First-principles data

MgCdHgZnS4 in Pm by DFT-HSE06 (remark: without LO-TO splitting) → top zone-centre optical mode 347 1/cm
CaGeZn in #186, under an applied pressure of 0.5 GPa by DFT-PBEsol (remark: without LO-TO splitting) → top zone-centre optical mode 245 1/cm
Ag4Bi3InSb4 in #6, cell parameters taken from Ag4InSn3Sb4 by PET-OMat-S (machine-learned potential) (remark: without LO-TO splitting) → top zone-centre optical mode 149 1/cm
CdIn2O6Pb in #146 by DFT-PBEsol (remark: without LO-TO splitting) → top zone-centre optical mode 573 1/cm
AlO6WY in #149 by PET-OMAD-S+D3(BJ) (machine-learned potential) (remark: without LO-TO splitting) → top zone-centre optical mode 811 1/cm
NaRbS2Zn in #15 by SevenNet-0 (machine-learned potential) (remark: without LO-TO splitting) → top zone-centre optical mode 287 1/cm
MgCdSTe in P3m1, +1% uniaxial strain along [0001] by PBEsol+D3(BJ) (remark: without LO-TO splitting) → top zone-centre optical mode 359 1/cm
LuRbSe2 in #166 by PET-OMAD-S (machine-learned potential) (remark: without LO-TO splitting) → top zone-centre optical mode 166 1/cm
Cu3In2Ni in #164, biaxially strained by +1.2% in the (10-10) plane by DFT-PBEsol (remark: without LO-TO splitting) → top zone-centre optical mode 200 1/cm
LaPd4Zn in #65, biaxially strained by -3% in the (100) plane by HISS (remark: without LO-TO splitting) → top zone-centre optical mode 261 1/cm
Ca3PBr3 in Pm-3m by DFT (LDA) (remark: without LO-TO splitting) → top zone-centre optical mode 244 1/cm
FeB-type titanium monosilicide, biaxially strained by +1% in the (001) plane by SevenNet-l3i5 (machine-learned potential) (remark: without LO-TO splitting) → top zone-centre optical mode 426 1/cm
Na2InGaSe4 in I-4, at 1 GPa by PET-OMat-S (machine-learned potential) (remark: without LO-TO splitting) → top zone-centre optical mode 242 1/cm
O6Ra2SeZn in #225, cell parameters taken from Ra2ZnTeO6 by DFT-r2SCAN (remark: without LO-TO splitting) → top zone-centre optical mode 548 1/cm
wurtzite aluminium arsenide in #186 by DFT-PBEsol (remark: without LO-TO splitting) → top zone-centre optical mode 357 1/cm [expt.: AlAs (zinc blende, F-43m): highest zone-centre phonon 363 cm⁻¹ (Raman)]
ordered GaP0.6Sb0.4 in #160, biaxially strained by +1% in the (11-20) plane by DFT-PBEsol (remark: without LO-TO splitting) → top zone-centre optical mode 348 1/cm
CaLaCu in Cmcm, on the lattice of CaLaNi by DFT-PBEsol (remark: without LO-TO splitting) → top zone-centre optical mode 173 1/cm
tetragonal CuO2Sr, shear strain of +2.25% between the [110] and [001] directions by DFT-PBEsol (remark: without LO-TO splitting) → top zone-centre optical mode 518 1/cm [expt.: unstrained CuO2Sr (Cmcm): highest zone-centre phonon 580 cm⁻¹ (single crystal, polarized far-infrared reflectivity fit)]
Ba3Bi2Ca3H3Sb in #155, under an applied pressure of 8 GPa by HSE03 (remark: without LO-TO splitting) → top zone-centre optical mode 1168 1/cm
AlAsGa2N2 in #156 by PET-MAD-S 1.6 (machine-learned potential) (remark: without LO-TO splitting) → top zone-centre optical mode 724 1/cm
AlB in #166 by DFT-PBEsol (remark: without LO-TO splitting) → top zone-centre optical mode 997 1/cm
AuCoO2 in #194 by DFT-r2SCAN (remark: without LO-TO splitting) → top zone-centre optical mode 674 1/cm
NiPt in #166 by DFT-PBEsol (remark: without LO-TO splitting) → top zone-centre optical mode 261 1/cm
Cu2ZnI4 in I-42m by DFT-r2SCAN (remark: without LO-TO splitting) → top zone-centre optical mode 171 1/cm
Pd3Al in I4/mmm by DFT-PBEsol (remark: without LO-TO splitting) → top zone-centre optical mode 243 1/cm
Al2FeMn in #123, biaxially strained by +2% in the (100) plane by DFT-HSE06 (remark: without LO-TO splitting) → top zone-centre optical mode 309 1/cm
AlMg4 in #71 by DFT-PBEsol (remark: without LO-TO splitting) → top zone-centre optical mode 246 1/cm
Cu2HgS4Si in #7, shear strain of +3% between the [001] and [010] directions by CHGNet 0.3.0 (machine-learned potential) (remark: without LO-TO splitting) → top zone-centre optical mode 382 1/cm
CdI6Pb2 in #162 by HSE06+D3 (remark: without LO-TO splitting) → top zone-centre optical mode 118 1/cm
In2Al2PSb2As in C2, on the lattice of Ga2Al2PSb2As by DFT-HSE06 (remark: without LO-TO splitting) → top zone-centre optical mode 455 1/cm
thortveitite-type scandium digermanate in #12, biaxially strained by -1.5% in the (100) plane by DFT-r2SCAN (remark: without LO-TO splitting) → top zone-centre optical mode 1036 1/cm
Ag2I4Te in #87, biaxially strained by -1.6% in the (100) plane by DFT-PBEsol (remark: without LO-TO splitting) → top zone-centre optical mode 147 1/cm